Mo7Bi8Se14S12 [R3, #146] / G0W0@r²SCAN (with r²SCAN's spin-orbit coupling added) / calculated direct QP gap (G₀W₀+SOC) 0.27 eV / calculated ΔE_g (direct minus fundamental, SOC-corrected G0W0) 0.00 eV
V15HfB16 [Pmm2, #25], dilute Hf dopant / DFT-r2SCAN / impurity solution enthalpy 0.14 eV / dopant ΔH_sol at saturation 1.20 eV / ΔV per solute atom 7.8 Å^3 / E_b (solute–vacancy) 0.21 eV
Tl3Nb3Ta6N4 [P63/mcm, #193], (0001) surface plane / DFT-PBEsol / specific surface energy 0.55 J m-2
HoIrSn [P-62m], neutral Ho vacancy, Ho-rich / DFT-r2SCAN / defect formation enthalpy ΔH_f 4.14 eV
YLa3O6 [Ia-3, #206] / DFT-HSE06 / volume per atom 17.4 Å^3/atom
Pa2BaO6 [P-31m, #162] / DFT-r2SCAN / magnetization M 0.00 Bohr magnetons per atom
Mg2ZnBeTe4 [Pc] / r²SCAN+rVV10 / modulus of rigidity (G) 20 GPa / Young modulus 51 GPa
Ni3Si2 [Cmcm], (100) surface / DFT-r2SCAN (remark: on (100), nearest to Ni) / DFT-r2SCAN reaction barrier for H2O dissociation from the adsorbed molecular precursor 0.80 eV / r²SCAN barrier height E_b for dissociative chemisorption of gaseous H2O 0.31 eV / E_ads(dissociated H2O, adjacent fragments, r2SCAN) -0.41 eV / r2SCAN TS energy for H2O dissociation relative to the gas-phase molecule and clean surface 0.31 eV
RhCuO2 [P63/mmc, #194] / r²SCAN+U / volume per atom 11.7 Å^3/atom [measured: RhCuO2 (R-3m): volume 11.71 Å³/atom (diffraction)]
Ga4Zn6OsNi13 [P1, #1], (-2 4 1) surface plane, spin polarization neglected / DFT-r2SCAN / specific surface energy 1.69 J m-2
Ti3HfC4 [R-3m, #166] / DFT-PBEsol / modulus of rigidity (G) 186 GPa / Young modulus 450 GPa
Ni6LiI12Br [R-3, #148] / r²SCAN+rVV10 / mass per unit volume 5.73 g cm⁻³ / signed distance to the hull of all other phases (positive above) 108 meV per atom / cohesive energy E_c 2.87 eV/atom
Ni4SrO8 [R-3m, #166], (01-18) surface plane / r²SCAN+U+rVV10 / specific surface energy 1.01 J m-2
Co3NiLi5Si3O12 [Pc, #7] / r²SCAN+U / mass per unit volume 3.66 g cm⁻³
Cd3TeSe2 [P3m1, #156] / r²SCAN+rVV10 / modulus of rigidity (G) 14 GPa / Young modulus 39 GPa
NiGeB2O6 [R-3, #148] / r²SCAN+U (remark: the magnetic order is undecided) / magnetization M 0.20 Bohr magnetons per atom
Hf4La3RbSb2Te2O24 [P1, #1] / DFT-HSE06 / calculated band gap E_g 4.97 eV
Tl5Rh6Ta [Cmmm, #65] / DFT-r2SCAN / volume per atom 17.5 Å^3/atom
In2LiN2 [P63/mmc, #194] / DFT-HSE06 / calculated band gap E_g 0.62 eV
B4AsP3 [Pmn21, #31] / DFT-HSE06 / ΔH_f -0.38 eV/atom
CuMgP [Pnma, #62] / DFT-HSE06 / calculated min. direct gap 1.45 eV
zinc-blende CdTe [F-43m] / DFT-HSE06 / calculated band gap E_g 1.49 eV [measured: band gap 1.4 eV (p-type electrode)]
Heusler GaTaNi2 / DFT-r2SCAN / ΔH_f -0.37 eV/atom
LaCsSi2Te2O12 [P-3, #147] / DFT-PBEsol / magnetization M 0.00 Bohr magnetons per atom
MgCaS2 [Fd-3m, #227] / r²SCAN+rVV10 / ΔH_f -2.06 eV/atom
zinc oxide [Immm, #71] / DFT-r2SCAN / hydrogenic acceptor ionization energy E_A 153.0 meV / effective acceptor Bohr radius a_A 2.8 Å / hydrogenic donor ionization energy E_D 9.2 meV / effective donor Bohr radius a_D 41.0 Å / static relative permittivity ε_r screening a point charge 19.5
Hf2N2Te [P21/m, #11] / DFT-r2SCAN / bulk elastic modulus 108 GPa
Zr3HfSr2Ba2O12 [Pc, #7] / DFT-HSE06 / calculated band gap E_g 5.09 eV
CoNiCa2N2 [P42/mnm, #136] / DFT-r2SCAN / lowest formation energy of an A_B + B_A antisite defect pair -0.09 eV
Cu10Ag12Li12Te3I32 [P2, #3], (0 0 1) surface plane / r²SCAN+rVV10 / specific surface energy 0.07 J m-2
SnCl4 [P21/c] / r²SCAN+rVV10 / volume per atom 29.8 Å^3/atom
Ga6Fe12W7 [R-3m, #166] / DFT-r2SCAN / calculated band gap E_g 0.00 eV